DFT results

Q: What does DFT-PBE give for Ti2CNb (space group R-3m, no. 166) (under 2 GPa pressure)?
A: The unit-cell parameter a is 2.996 Å, the cell parameter along the c axis is 22.01 Å, the density ρ is 5.843 g cm⁻³, the mean distance to the closest neighbouring atom is 2.328 Å and the Nb-site bond length averaged over the 12 nearest neighbours is 3.005 Å.

Measurements on unstrained AlSb (F-43m) find a shear modulus of 31.9 GPa, a Young's modulus of 83 GPa (polycrystal, 298 K), a C12 of 44.2 GPa (300 K) and a Poisson's ratio of 0.268 (isotropic average of measured elastic constants). Measurements on unstrained AlSb (ZnS type, F-43m) find a C11 of 89.4 GPa (single crystal, adiabatic). Measurements on unstrained AlSb (sphalerite, F-43m) find a C44 of 41.55 GPa (300 K, ultrasonic wave propagation).
Task: estimate the MACE-MPA-0 (machine-learned potential) result for aluminium antimonide (space group F-43m, no. 216) (using the GaSb cell parameters).
Answer: G_Hill 25.05 GPa, Young's modulus (Voigt–Reuss–Hill average) 65.16 GPa, single-crystal elastic constant C11 77.09 GPa, single-crystal elastic constant C12 43.19 GPa, single-crystal elastic constant C44 32.55 GPa and polycrystalline Poisson's ratio ν (Hill average) 0.301

Task: estimate the rigid-ion Morse (force field) result for TiGe2O6 (space group C2, no. 5) (-1.5% strain applied along the [001] axis).
Answer: uniaxial tensile stress (negative in compression) -0.452 GPa

Q: What does PBE+D3(BJ) give for Ag6O2ClBr (space group P4/mmm, no. 123)?
A: The volume is 18.1 Å³ per atom.

Q: What does DFT-r2SCAN give for HfZrTiO6 (space group P3m1, no. 156)?
A: The formation energy is -3.55 eV per atom.

Q: What does MACE-MPA-0 (machine-learned potential) give for CuFeP (space group P-62m, no. 189) (under 6 GPa pressure)?
A: The volume is 11.2 Å³ per atom.

Q: What does DFT-PBEsol give for hcp elemental cadmium (space group P6_3/mmc, no. 194) (under 4 GPa pressure)?
A: The DOS near E_F (about ±0.2 eV) is 0.204 states/eV per atom and the ⟨v_F⟩ is 13.98 10⁵ m/s.

Task: estimate the PBE+D3(BJ) result for PrBiTe2Cl2 (space group P4mm) (-0.5% uniaxial strain along [110]).
Answer: total magnetic moment per atom 0.33 μ_B/atom

Q: What does DFT-PBE give for Ga5AlAs6 (space group P3m1, no. 156) (+0.8% strain applied along the [1-100] axis)?
A: The mean transverse strain ε_trans is -0.180 %.

Task: estimate the DFT-PBEsol result for AgNa7O4 (space group R-3m) (remark: doubtful).
Answer: directional harmonic mean hole mass ⟨1/m_h*⟩⁻¹ 3.937 mₑ

Task: estimate the HSE06@PBE result for Mg3ZnO4 (space group P4/mmm, no. 123) (remark: doubtful: the step to a band edge, which was taken from another method's bands, may not hold here).
Answer: calculated energy gap 4.29 eV

Task: estimate the PBE+U result for GdNiPb (space group Pnma).
Answer: formation energy -0.39 eV per atom

Q: What does optB88-vdW give for NbMoN2 (space group Pmm2, no. 25) (ε_biax = -2.4% in the (001) plane)?
A: The volume is 10.3 Å³ per atom.

Task: estimate the vdW-DF-C09 result for Sr2ZrHfO6 (space group Amm2, no. 38) (Amm2 symmetry before relaxation) (remark: doubtful: it includes the strain energy of another functional's geometry).
Answer: formation energy -3.66 eV per atom

Experimentally, AgSbO3 (phase not stated) has a band gap of 2.58 eV.
Q: What does AM05 give for silver metaantimonate (space group Pm-3m, no. 221)?
A: The calculated energy gap is 0.00 eV.

Q: What does RPBE give for PtCu (space group Pmmn, no. 59)?
A: The volume is 14.4 Å³ per atom.

Q: What does DFT-HSE06 give for BaPbTi2O6 (space group I4mm, no. 107) (remark: doubtful: the k-points may have missed a band edge, or a crossing of bands)?
A: The calculated energy gap is 3.71 eV.

Q: What does DFT-r2SCAN give for AlIn2N3 (space group P-3m1, no. 164)?
A: The bulk modulus is 209 GPa.

Q: What does r2SCAN+rVV10 give for Pb2Bi2Se5 (space group P-3m1)?
A: The calculated energy gap is 0.73 eV.

Task: estimate the DFT-PBEsol result for MgHgS2 (space group P-4m2) (-1.2% biaxial strain in the (001) plane).
Answer: volume 23.8 Å³ per atom

Task: estimate the PET-MAD-S 1.6 (machine-learned potential) result for SnCuPF (space group P4/mmm, no. 123).
Answer: formation energy -0.72 eV per atom

Task: estimate the DFT-PBEsol result for 4H-germanium (ε_biax = +4.5% in the (0001) plane).
Answer: strain perpendicular to the (0001) plane -1.456 %

Q: What does Tersoff (force field) give for wurtzite gallium mononitride (ε_biax = -1.5% in the (0001) plane)?
A: The E_strain is 6.886 meV atom⁻¹ and the average in-plane stress (tensile positive) is -6.575 GPa.

Task: estimate the DFT-r2SCAN result for LiAlNb2O6 (space group Pmm2) (at 4 GPa).
Answer: maximum distance from Li to its first-shell neighbors 2.230 Å and ΔV/V_0 -3.362 %